First-principles data

With B3LYP, we obtain for Ga32O47S in C2, monoclinic an energy of formation of -1.89 eV per atom.

Calculations on BaV3O6(110) in Immm, orthorhombic with DFT-r2SCAN yield an adsorption energy of whole H2 in r2SCAN of -0.08 eV.

With DFT-r2SCAN, we obtain for A-Nd2O3 a volume of 15.5 Å³ per atom. As measured, Nd2O3 (P321) has a volume of 15.35 Å³/atom (diffraction).

With DFT-HSE06, we obtain for SrPbGeO4 in P212121 a calculated least direct gap of 4.87 eV, a calculated band gap with spin-orbit coupling of 4.52 eV, a density of 6.46 g/cm³ and an energy above competing phases of -4 meV/atom.

Calculations on Ca2Pt4GaGe3(201) in P-4m2, tetragonal with DFT-r2SCAN yield a surface energy of 1.01 J/m².

With r2SCAN, against HSE06's band edges, we obtain for Mn_{Sc} in Sc11Nb3O24 in P1, triclinic a defect's donor level, below the conduction-band bottom of 2.55 eV, a defect's acceptor level, above the valence-band top of 3.16 eV and a defect's deepest level, from the nearer band edge of 2.25 eV.

Calculations on L12 CrPt3 with DFT-r2SCAN yield a shear modulus of 91 GPa and a Young's modulus of 242 GPa.

With DFT-r2SCAN, we obtain for Zr2NiAl3 in R-3m, rhombohedral a spin polarisation of the current, negative for the minority spin of 0.00 %, a lowest plasma frequency of any direction of 1.71 eV, a highest plasma frequency of any direction of 2.10 eV, a resistivity times mean free path of 42.9 10⁻¹⁶ Ω m², a resistivity times mean free path, along the best axis of 38.7 10⁻¹⁶ Ω m² and a resistivity times mean free path, along the worst axis of 54.8 10⁻¹⁶ Ω m².

Calculations on Sr3Ta2O7 in I4/mmm, tetragonal with DFT-HSE06 yield a net moment of 0.00 μB per atom.

With r2SCAN+U+rVV10, we obtain for Cu2RuO5 in I4mm, tetragonal a shear modulus of 25 GPa and a Young's modulus of 62 GPa.

With DFT-r2SCAN, we obtain for Ni7RhSi16(110) in Fm-3m, cubic (no spin) a surface energy of 1.25 J/m².

With DFT-r2SCAN, we obtain for Ti9O2N4 in C2/m a density of 5.09 g/cm³, an energy above competing phases of 37 meV/atom, a cohesive energy of 6.32 eV/atom and a states at Fermi level of 0.48 per eV per atom.

Calculations on Tl2Zr3S6 in C2/m, monoclinic with DFT-r2SCAN yield a volume of 24.6 Å³ per atom.

Calculations on In4GeS3(100) in I4/mmm, tetragonal with DFT-r2SCAN yield a surface energy of 0.34 J/m².

Calculations on Cu_{i} in MgHg2CdSe4 in I-42m, tetragonal with a hydrogen-like model (on r2SCAN+rVV10's band mass) (remark: a hydrogen-like estimate) yield a defect's donor level, below the conduction-band bottom of 0.01 eV and a defect's deepest level, from the nearer band edge of 0.01 eV.

With HSE06, as a correction to r2SCAN, we obtain for Cd2SnO4(010) in Pbam, orthorhombic an electron affinity by HSE06 of 4.86 eV and an ionisation energy by HSE06 of 6.91 eV.